Simulation summary

Q: What does r²SCAN give for WMo2C3 (#38)?
A: The average volume per atom is 10.4 Å³/atom.

Task: estimate the PBEsol result for CsLiSeO4 (#216).
Answer: average volume per atom 19.3 Å³/atom

Task: estimate the BLYP result for SrCu2Sn2 (#12) (+2% [001] uniaxial strain).
Answer: average volume per atom 24.8 Å³/atom

Task: estimate the rVV10 result for HfTiTe6 (Pm).
Answer: average volume per atom 29.4 Å³/atom

Task: estimate the HSE06 result for mercury difluoride (HgF2) (#62) (+2% [100] uniaxial strain).
Answer: average volume per atom 13.8 Å³/atom
Experimentally, unstrained HgF2 (Fm-3m) has a volume of 14.17 Å³/atom (diffraction).

Task: estimate the HSE06 result for Pb2LaTaO6 (#148).
Answer: average volume per atom 15.6 Å³/atom

Q: What does HSE06+D3 give for elemental fluorine (F) (#176) (P = 1 GPa) (remark: doubtful: the pseudopotential, basis or grid may have caused an error)?
A: The average volume per atom is 15.4 Å³/atom.

Task: estimate the r²SCAN result for TiAgB (#63) (biaxially strained by +1.2% in the (100) plane).
Answer: average volume per atom 12.7 Å³/atom

Task: estimate the PBEsol result for InAlP2 (#115) (P = 1.5 GPa).
Answer: average volume per atom 22.4 Å³/atom

Q: What does PET-MAD-S 1.6+D3(BJ) (machine-learned potential) give for Rb2HOBr (#11) (-0.5% [001] uniaxial strain)?
A: The average volume per atom is 25.5 Å³/atom.

Q: What does rVV10 give for Rb3VSe4 (I-43m)?
A: The average volume per atom is 34.1 Å³/atom.

Q: What does PBEsol give for KCaSb (#129)?
A: The average volume per atom is 37.5 Å³/atom.